First-principles data

When a (110)-oriented surface of Na12 Nb4 O17 (P1) is calculated with DFT-r2SCAN, the surface energy is 0.71 J/m².
When a (11-3)-oriented surface of F5 K1 Si1 (Cm) is calculated with r2SCAN+rVV10, the surface energy is 0.14 J/m².
We ran DFT-r2SCAN on F2 Ga6 I1 O14 Sb1 (C2/m) and found that its density is 6.13 g/cm³, its energy above competing phases is 1 meV/atom and its cohesive energy is 4.32 eV/atom.
When Ge2 La1 Rh1 (Cmcm) is calculated with DFT-r2SCAN, the volume is 20.7 Å³ per atom.
We ran an optimally tuned hybrid with spin-orbit coupling on Mg2As2O7 (P21/c) and found that its theoretical band gap is 7.07 eV.
We ran r2SCAN+rVV10 on a (11-23)-oriented surface of C2 La1 Ta1 (R-3m) and found that its work function is 2.60 eV.
We ran r2SCAN+rVV10 on the (021) surface of Na2Ni3Ge5 (Ibam) (no spin) and found that its surface energy is 0.96 J/m².
When Ba2 Mo1 O6 Pb1 (P21/c) is calculated with DFT-HSE06, the theoretical least direct gap is 2.17 eV.
We ran DFT-r2SCAN on Ga13 Tb4 (P2/m) and found that its formation energy is -0.53 eV per atom.
We ran DFT-r2SCAN on the (0001) surface of Zr4Pb3C2 (P-6m2) and found that its adsorption energy of whole H2O in r2SCAN is -0.09 eV.
We ran DFT-r2SCAN on a (100)-oriented surface of Ag7 Pd6 Rh1 Zn6 (Cm) and found that its surface energy is 1.11 J/m².
We ran r2SCAN+U on VO2 (P-1) and found that its volume is 11.4 Å³ per atom. In the lab, VO2 (P21/c) shows a volume of 9.79 Å³/atom (diffraction).
When a (110)-oriented surface of O8 Sb2 W1 (Cmcm) is calculated with r2SCAN+rVV10, the semilocal ionisation energy is 7.81 eV and the semilocal electron affinity is 6.43 eV.
We ran DFT-r2SCAN on Co1 Mn1 (Pm-3m) and found that its root-mean-square Fermi velocity is 4.16 10⁵ m/s, its plasma frequency along a is 5.40 eV, its plasma frequency along b is 5.40 eV and its plasma frequency along c is 5.40 eV.
We ran r2SCAN+U on LuCoO3 (lutetium cobalt oxide) (P63cm) (remark: the magnetic order is undecided) and found that its net magnetic moment is 0.00 μB per atom.
We ran DFT-HSE06 on Ba3 Cu2 Mg2 P4 (P-3m1) and found that its net magnetic moment is 0.00 μB per atom.
We ran r2SCAN+rVV10 on D022 vanadium trialuminide (I4/mmm) and found that its formation energy is -0.33 eV per atom. Measurements on it find a formation enthalpy of -111 kJ/mol (at 298 K, by calorimetry).
When a (10-1)-oriented surface of τ1-Fe3Al3Si2 is calculated with DFT-r2SCAN (remark: on (10−1), N next to Al, H to Al and Fe), the barrier to splitting adsorbed NH3 in r2SCAN is 0.99 eV and the transition-state energy for splitting NH3 in r2SCAN is -0.33 eV.
When Cu2 Hf1 Nd3 O28 P1 S3 Te4 (P1) is calculated with r2SCAN+U, the density is 5.28 g/cm³ and the energy above competing phases is 28 meV/atom.
When the (103) surface of ZrSe (I41md) is calculated with DFT-r2SCAN, the surface energy is 1.42 J/m².
When O2 Sn3 Sr9 (P-3m1) is calculated with G0W0@r2SCAN (with r2SCAN's spin-orbit coupling added), the theoretical least direct gap by G0W0 with spin-orbit coupling is 0.38 eV and the theoretical excess of the least direct gap over the band gap by G0W0 with spin-orbit coupling is 0.00 eV.
When CaBi2O6 (P42/mnm) is calculated with DFT-r2SCAN, the density is 7.24 g/cm³, the energy above competing phases is 55 meV/atom and the cohesive energy is 4.08 eV/atom.
When TaO(PO4) (tantalum oxide phosphate) (P212121) is calculated with DFT-r2SCAN, the theoretical band gap is 3.81 eV.
When a (10-2)-oriented surface of Pt1 Te4 (P2/m) is calculated with r2SCAN+rVV10, the work function is 4.97 eV.